{"compound": "Bi₂S₃", "space_group": "C2/m", "method": "PBE0@PBE", "theoretical E_gap [eV]": 1.67, "observed": "Bi2S3 (orthorhombic, Pnma): band gap 1.3 eV"}
{"compound": "In₃AsP₂", "space_group": "Cc", "method": "GGA-PBEsol", "remark": "doubtful: the gap is so narrow that the bands may be inverted", "electron band mass [mₑ]": 0.02}
{"compound": "Pt(110) surface", "space_group": "Fm3̄m", "system": "15.2 Å film", "method": "GGA-PBEsol", "surface energy per unit area [J/m^2]": 2.33, "observed": "Pt (Fm-3m): mean surface energy 2.28 J/m² (at the melting point)"}
{"compound": "GeSb₂Se₂Te₂", "space_group": "R3m", "method": "rev-vdW-DF2", "ΔH_f [eV atom⁻¹]": -0.19}
{"compound": "Si₂GeN₄(010) surface", "space_group": "P2₁/m", "system": "7.4 Å film", "method": "LDA", "average nearest-neighbor distance [Å]": 1.699, "z_max − z_min of the slab's atomic positions [Å]": 6.473, "minimum interatomic distance [Å]": 1.603}
{"compound": "Al₂RbCsAs₂O₇", "space_group": "Imm2", "method": "GGA-PBEsol", "ΔH_f [eV atom⁻¹]": -2.18}
{"compound": "WHfO₄", "space_group": "Pc", "method": "revTPSS", "density of states N(E) averaged over approximately E_F ± 0.4 eV [states/eV per atom]": 0.355}
{"compound": "MgTe", "space_group": "P63mc", "system": "(10-10) surface, 7.9 Å film", "method": "GGA-PBEsol", "average nearest-neighbor distance [Å]": 2.745, "z_max − z_min of the slab's atomic positions [Å]": 7.240, "minimum interatomic distance [Å]": 2.681}
{"compound": "Al2AsSb", "space_group": "P-4m2", "system": "neutral Sb-on-As antisite, 32-atom cell, from the pure elements", "method": "GGA-PBEsol", "E_form [eV]": 0.57}
{"compound": "layered perovskite VSr₂O₄(001) surface", "system": "12.6 Å film", "method": "MACE-MPA-0 (machine-learned potential)", "surface energy per unit area [J/m^2]": 0.57}
{"compound": "zinc-blende SiGe", "space_group": "F-43m", "system": "(110) surface, 9.8 Å film, hydrogen-capped", "method": "GGA-PBEsol", "z_max − z_min of the non-H nuclei in the slab [Å]": 7.778, "minimum interatomic distance excluding H atoms [Å]": 2.383}
{"compound": "Ga₂PtFe", "space_group": "P4/mmm", "method": "PW91", "theoretical E_gap [eV]": 0.00}
{"compound": "trigonal SrGe₂(112̄0) surface", "system": "4.1 Å film", "method": "r²SCAN", "electron affinity χ [eV]": 3.59}
{"compound": "SnSiS₂Se₂", "space_group": "P1", "method": "GGA-PBEsol", "remark": "doubtful", "hole effective mass (harmonic mean over directions) [mₑ]": 0.650}
{"compound": "GeWO₅", "space_group": "Pmma", "method": "PET-OMat-S (machine-learned potential)", "max. Γ phonon freq. (computed cell) [cm-1]": 935.4}
{"compound": "MoPBr", "space_group": "P6₃mc", "method": "GGA-PBEsol", "theoretical E_gap [eV]": 0.00}